Crystal, Symmetry, System, Theory, Result, observed
Ta2Co, I4/mcm, +3% [110] uniaxial strain, PET-OMAD-S (machine-learned potential), V/N 15.2 Å^3/atom, unstrained Ta2Co (I4/mcm): volume = 15.49 Å³/atom (diffraction)
In2AsP, Imma, -, PET-OMAD-S (machine-learned potential), B_0 69 GPa, -